Computed values

- Na2PtSe2 (space group Cmc21), +1.2% uniaxial strain along [010]: MN12-SX theoretical bandgap 2.0 eV
- Mg2Zn3Se3TeS (space group Cm, no. 8): PBEsol lowest Γ-point phonon frequency excluding acoustic modes (imaginary reported as negative) 47.22 cm⁻¹
- Rb2NiBr5 (space group I4mm, no. 107): SevenNet-l3i5 (machine-learned potential) volume per atom 36 Å3/atom
- BaSr3O4 (space group Pm-3m), +2% biaxial strain in the (001) plane, other dimensions held: optB88-vdW (remark: without LO-TO splitting) highest-frequency Γ mode without LO–TO splitting 312 cm⁻¹
- MnFe2Al3 (space group P4/mmm, no. 123), at a pressure of 4 GPa: PBEsol+SOC density of states within about 0.2 eV of the Fermi energy 0.950 states/eV per atom, highest spin magnetic moment among all atomic sites 2.077 μ_B, maximum absolute local orbital moment 0.042 μ_B
- In3GaGe4O14 (space group R-3m): r2SCAN effective mass of electrons 0.22 m₀
- Rb2Au2SeS (space group Amm2, no. 38): r2SCAN+D3(BJ)-ATM+SOC theoretical bandgap 2.1 eV
- thortveitite-type In2Ge2O7 (space group C2/m, no. 12), ε_biax = +1% in the (001) plane: PBEsol volume per atom 13 Å3/atom; vs observed: unstrained In2Ge2O7 (C2/m): volume 12.73 Å³/atom (300 K, diffraction)
- Cd2SSe (space group P-4m2, no. 115), ε_biax = +3% in the (110) plane: B3LYP theoretical minimum vertical band gap 1.720 eV
- α-MoB, ε_biax = -0.8% in the (100) plane: r2SCAN density of states within about 0.2 eV of the Fermi energy 0.317 states/eV per atom, total energy per atom referenced to zero strain 2.722 meV atom⁻¹, average in-plane stress (tensile positive) -5.279 GPa
- VPtSSe3 (space group Pm, no. 6): HSE06+D3(BJ) density of states within about 0.2 eV of the Fermi energy 0.043 states/eV per atom, spin polarisation near the Fermi level 22.28 %, highest spin magnetic moment among all atomic sites 1.197 μ_B
- MoAl (space group Pmma): PBEsol+DMFT largest long-lived d-shell local moment in the paramagnetic state 0.077 μ_B, instantaneous d-shell moment (maximum over sites) 1.744 μ_B, quasiparticle mass enhancement factor m*/mb 1.108
- TiMoSi2C4 (space group P3m1, no. 156), at a pressure of 12 GPa: r2SCAN cell length a 3.109 angstrom, lattice constant c 10.60 angstrom, mass density 4.643 g/cm3, average nearest-neighbour interatomic distance 1.894 angstrom, minimum first-shell coordination distance d_min of Ti 1.937 angstrom, distance from titanium to the furthest atom in its first coordination sphere 2.087 angstrom
- ZrNiZnAl (space group P-6m2): SevenNet-0 (machine-learned potential) volume per atom 16 Å3/atom
- MgWRh2 (space group P4/mmm, no. 123): r2SCAN formation energy from the elements -0.3 eV/atom
- InSn (space group P4/mmm, no. 123): HSE12s (remark: doubtful) average Fermi velocity 12.99 10⁵ m/s
- BaAu2As2 (space group P21/m, no. 11): PBEsol (remark: doubtful) mass density 10.10 g/cm3
- Al2PAsO8 (space group Cmmm, no. 65), under +3.6% shear between [001] and [100]: LDA lowest Γ-point phonon frequency excluding acoustic modes (imaginary reported as negative) 177.9 cm⁻¹
- KLiB2O4 (space group I-4): r2SCAN+D3(BJ)-ATM reciprocal of the direction-averaged inverse hole effective mass 2.088 m₀, ω_max(Γ) of the simulation cell 989.7 cm⁻¹
- ScKF4 (space group P4/mmm, no. 123): PBEsol lowest Γ-point phonon frequency excluding acoustic modes (imaginary reported as negative) 127.9 cm⁻¹, average electronic part of the relative permittivity 2.503, static refractive index n(0) averaged over directions 1.582, linear birefringence (e-ray index minus o-ray index) -0.061
- InMnVF6 (space group P312, no. 149): PBEsol volume per atom 16 Å3/atom
- Zr2GaN (space group P63/mmc, no. 194): r2SCAN+D3(BJ)-ATM formation energy from the elements -1.3 eV/atom
- Al3In3P4As2 (space group P3m1, no. 156): r2SCAN (remark: without LO-TO splitting) highest-frequency Γ mode without LO–TO splitting 451 cm⁻¹
- W2Ti2Te5Se3 (space group Pm, no. 6): BEEF-vdW theoretical bandgap 0.0 eV